With PBEsol, we obtain for D019 WCo3 [#194] (uniaxially strained by -3% along [0001]) (remark: without LO-TO splitting) a highest optical phonon frequency at Γ of 346 cm^-1.

Calculations on K2LiOCl [P4/mmm] with PET-MAD-S 1.6 (machine-learned potential) (remark: without LO-TO splitting) yield a highest optical phonon frequency at Γ of 707 cm^-1.

Calculations on A15 V3Si [Pm-3n] (+1.6% uniaxial strain along [111], other dimensions held) with r2SCAN (remark: without LO-TO splitting) yield a highest optical phonon frequency at Γ of 350 cm^-1.

With HSE06+D3(BJ), we obtain for InGaSe2I2 [#8] ((010) in-plane biaxial strain of +1.5%) (remark: without LO-TO splitting) a highest optical phonon frequency at Γ of 269 cm^-1.

With PET-OMat-S (machine-learned potential), we obtain for Ni2Sn [#59] (remark: without LO-TO splitting) a highest optical phonon frequency at Γ of 261 cm^-1.

Calculations on HfZrO4 [P21/m] with r2SCAN (remark: without LO-TO splitting) yield a highest optical phonon frequency at Γ of 705 cm^-1.

With PET-MAD-S 1.6 (machine-learned potential), we obtain for Ti3Mo3Ge2Si [#189] (remark: without LO-TO splitting) a highest optical phonon frequency at Γ of 433 cm^-1.

With r2SCAN, we obtain for CaIrSn [#129] (1.5 GPa) (remark: without LO-TO splitting) a highest optical phonon frequency at Γ of 215 cm^-1.

Calculations on ZrMnAu4 [#12] with SevenNet-l3i5 (machine-learned potential) (remark: without LO-TO splitting) yield a highest optical phonon frequency at Γ of 179 cm^-1.

Calculations on Si6GeC5 [#157] (shear strain of +4.5% between the [1-100] and [0001] directions) with HSE06 (remark: without LO-TO splitting) yield a highest optical phonon frequency at Γ of 836 cm^-1.

In the lab, Te (crystalline tellurium, P3121) at ambient pressure shows a highest zone-centre phonon of 142 cm⁻¹ (Raman scattering). Calculations on Te [#152] (2 GPa) with LDA (remark: without LO-TO splitting) yield a highest optical phonon frequency at Γ of 126 cm^-1.

With PBEsol, we obtain for RbK2ScBr6 [R3] (remark: without LO-TO splitting) a highest optical phonon frequency at Γ of 232 cm^-1.

With PBEsol, we obtain for MgSe [P42/mnm] (remark: without LO-TO splitting) a highest optical phonon frequency at Γ of 310 cm^-1.

With PET-OMat-S (machine-learned potential), we obtain for BiSeO [#139] (remark: without LO-TO splitting) a highest optical phonon frequency at Γ of 381 cm^-1.

With PBEsol, we obtain for Mn3Pb [#225] (keeping the Mn3Ge lattice) (remark: doubtful; without LO-TO splitting) a highest optical phonon frequency at Γ of 328 cm^-1.

Calculations on Zn2Mg2SeTe3 [R3m] (-1% uniaxial strain along [11-20]) with PET-MAD-S 1.6 (machine-learned potential) (remark: without LO-TO splitting) yield a highest optical phonon frequency at Γ of 299 cm^-1.

Calculations on Y6Pd2LiZn3 [#107] with r2SCAN (remark: without LO-TO splitting) yield a highest optical phonon frequency at Γ of 341 cm^-1.

Calculations on Sr2HgO2Cl2 [#12] with PBEsol (remark: without LO-TO splitting) yield a highest optical phonon frequency at Γ of 603 cm^-1.

With HSE06, we obtain for BaAg5 [#216] (remark: without LO-TO splitting) a highest optical phonon frequency at Γ of 179 cm^-1.

Calculations on In4NPAs2 [R3m] (+2% uniaxial strain along [1-100]) with PBEsol (remark: without LO-TO splitting) yield a highest optical phonon frequency at Γ of 492 cm^-1.

With r2SCAN, we obtain for InAlSe2 [C2/m] (remark: without LO-TO splitting) a highest optical phonon frequency at Γ of 445 cm^-1.

With MACE-MPA-0 (machine-learned potential), we obtain for V5Fe [#123] (remark: without LO-TO splitting) a highest optical phonon frequency at Γ of 295 cm^-1.

With PET-OMat-S (machine-learned potential), we obtain for AuSn2 [#166] (shear strain of +0.75% between the [11-20] and [0001] directions) (remark: doubtful: this method may have relaxed the cell to another structure than the given one; without LO-TO splitting) a highest optical phonon frequency at Γ of 95 cm^-1.

With HISS, we obtain for TaNbMn [Imma] (remark: doubtful: the cell isn't fully relaxed; without LO-TO splitting) a highest optical phonon frequency at Γ of 353 cm^-1.

Calculations on Hf3Te2Se [R32] with optB88-vdW (remark: without LO-TO splitting) yield a highest optical phonon frequency at Γ of 193 cm^-1.

With PBEsol, we obtain for Zr3Pt4As4 [#121] (remark: without LO-TO splitting) a highest optical phonon frequency at Γ of 251 cm^-1.

In experiments on unstrained H4NF (P63mc), the highest zone-centre phonon is 2876 cm⁻¹ (powder, Raman spectroscopy). With HSE06, we obtain for H4NF [P-43m] (+4.5% shear strain between [110] and [001]) (remark: without LO-TO splitting) a highest optical phonon frequency at Γ of 3282 cm^-1.

Calculations on MoRu3 [#194] with SevenNet-l3i5 (machine-learned potential) (remark: without LO-TO splitting) yield a highest optical phonon frequency at Γ of 218 cm^-1.

Calculations on Li6As2O6SeS [#146] with PBEsol (remark: without LO-TO splitting) yield a highest optical phonon frequency at Γ of 1018 cm^-1.

With PBEsol, we obtain for Ti2Pt2GaSb [I-42d] (remark: without LO-TO splitting) a highest optical phonon frequency at Γ of 285 cm^-1.

Calculations on LiIrBi2O6 [#146] ((11-20) in-plane biaxial strain of -1.2%) with PBEsol (remark: without LO-TO splitting) yield a highest optical phonon frequency at Γ of 631 cm^-1.

With r2SCAN, we obtain for NbRuCo2 [#123] (remark: without LO-TO splitting) a highest optical phonon frequency at Γ of 236 cm^-1.